Calculated properties

TASK predicts that HfCaNa2Te4 (P2/m, #10) (at 6 GPa) has a computed energy band gap of 0.72 eV. r²SCAN+D3(BJ) gives cubic perovskite cesium calcium tribromide (Pm-3m, #221) (+0.5% uniaxial strain along [001]) an average volume per atom of 36.7 Å³ per atom. PET-OMat-S+D3(BJ) (machine-learned potential) gives SnF4 (I-43m) an average volume per atom of 14.7 Å³ per atom. In the lab, SnF4 (I4/mmm) shows a volume of 13.01 Å³/atom (diffraction). HISS predicts that monoclinic dicopper tin trisulfide (+1% uniaxial strain along [001]) has a computed minimum direct band gap of 1.395 eV, an energy relative to the unstrained structure of 0.533 meV per atom and a uniaxial stress (tension positive) of 0.862 GPa. GGA-PBEsol gives ZnYCsSe3 (Cmcm, #63) a computed energy band gap of 2.06 eV. Measurements on ZnYCsSe3 (Cmcm) find a band gap of 2.41 eV (orthorhombic, single crystal, (010) face). r²SCAN predicts that AlB7N8 (P3m1, #156) (+1% biaxial strain in the (0001) plane, other dimensions held) has a computed minimum direct band gap of 5.405 eV. optB88-vdW gives Ga2LaGe2 (P-3m1, #164) a computed energy band gap of 0.00 eV. GGA-PBEsol gives IrGe (R-3m, #166) an average volume per atom of 16.5 Å³ per atom. When IrGe (Pnma) is measured, the volume is 15.37 Å³/atom (diffraction). GGA-PBEsol gives MgTi2Rh3 (P4/mmm) a density of states within about 0.2 eV of the Fermi energy of 0.687 states/eV per atom, a Voigt–Reuss–Hill shear modulus of 68.30 GPa, an E_Hill of 179.8 GPa, a second-order elastic constant C11 of 243.2 GPa, a second-order elastic constant C12 of 148.6 GPa and a second-order elastic constant C13 of 114.0 GPa. HSE12s gives Al3AuPd2 (P4/mmm, #123) a density of states within about 0.2 eV of the Fermi energy of 0.213 states/eV per atom. PET-MAD-S 1.6 (machine-learned potential) gives InY2Se (R-3m, #166) a lowest optical-branch frequency at the BZ center (negative for an imaginary mode) of 95.02 1/cm. r²SCAN+D3(BJ)-ATM predicts that LuCsO2 (P6_3/mmc, #194) has a ΔHf of -2.92 eV per atom. PET-MAD-S 1.6 (machine-learned potential) gives TlGaMgSe2Te2 (C2, #5) (+1.5% shear strain between [001] and [010]) a lowest optical-branch frequency at the BZ center (negative for an imaginary mode) of 54.82 1/cm. r²SCAN predicts that CsRbSe (P42/mmc) has a ΔHf of -1.26 eV per atom. GGA-PBEsol gives Cd4S3Se (P3m1, #156) a ΔHf of -0.60 eV per atom. GGA-PBEsol predicts that Cs2SCl4IBr (I4mm, #107) has a direction-averaged hole mass mh (harmonic mean) of 1.201 m₀, a Voigt–Reuss–Hill shear modulus of 6.25 GPa, an E_Hill of 15.82 GPa, a Poisson's ratio (Voigt–Reuss–Hill average) of 0.267 and an isotropic aggregate VP of 2.270 km/s. GGA-PBEsol gives Cu3ZrY2 (P-3m1, #164) a lowest optical-branch frequency at the BZ center (negative for an imaginary mode) of 53.99 1/cm. GGA-PBEsol predicts that Lu2B3C (Imm2, #44) has a ΔHf of -0.66 eV per atom. DD-RSH-CAM gives KTlI2 (R3m) (+1.5% uniaxial strain along [11-20]) a computed minimum direct band gap of 4.533 eV. MACE-MPA-0 (machine-learned potential) gives Ta2SrBa3Se9 (P-3m1, #164) a ΔHf of -1.33 eV per atom. GGA-PBEsol gives Pb2SeTe (P-6m2, #187) a lowest optical-branch frequency at the BZ center (negative for an imaginary mode) of 16.19 1/cm. PET-MAD-S 1.6 (machine-learned potential) predicts that Mg4HgO5 (C2/m) has a Voigt–Reuss–Hill shear modulus of 71.84 GPa, an E_Hill of 184.5 GPa, a Poisson's ratio (Voigt–Reuss–Hill average) of 0.284, an isotropic aggregate VP of 6.293 km/s, a transverse elastic wave velocity in the polycrystal of 3.457 km/s and an elastic Debye temperature θD of 525.0 K. PET-MAD-S 1.6+D3(BJ) (machine-learned potential) gives Sn2GeSSe5 (P3m1) a lowest optical-branch frequency at the BZ center (negative for an imaginary mode) of 18.84 1/cm. GGA-PBEsol predicts that Nb4W (C2/m, #12) has an average volume per atom of 17.1 Å³ per atom. N12 predicts that PtAgAs (F-43m, #216) has an orientationally averaged ρλ figure of merit of 10.43 10⁻¹⁶ Ω m². r²SCAN predicts that AlAgMg2S4 (I-42m, #121) has a mean electronic dielectric constant ε∞ of 4.439, a n∞ (orientational average) of 2.107 and a refractive index difference ne − no of -0.058. LDA gives Co3Ni2Cu (P4/mmm, #123) a density of states within about 0.2 eV of the Fermi energy of 1.183 states/eV per atom, a spin polarisation near the Fermi level of -71.70 % and a max. atomic spin moment ms of 1.612 Bohr magnetons. LDA predicts that ZnCuPtW (F-43m, #216) (remark: doubtful: it includes the strain energy of another functional's geometry) has a ΔHf of 0.13 eV per atom. SevenNet-l3i5 (machine-learned potential) predicts that AgCs2Cl (P4/mmm, #123) has a ΔHf of -0.90 eV per atom. HSE gives AlBAs2 (P-4m2, #115) (-0.75% biaxial strain in the (001) plane) a computed minimum direct band gap of 1.213 eV, an energy relative to the unstrained structure of 1.207 meV per atom and a ⟨σ∥⟩ (tension positive) of -1.453 GPa. r²SCAN gives MgBaC2O6 (R-3, #148) an electron effective mass of 0.94 m₀. r²SCAN gives Pd5ScSb (P4/mmm, #123) a density of states within about 0.2 eV of the Fermi energy of 0.212 states/eV per atom.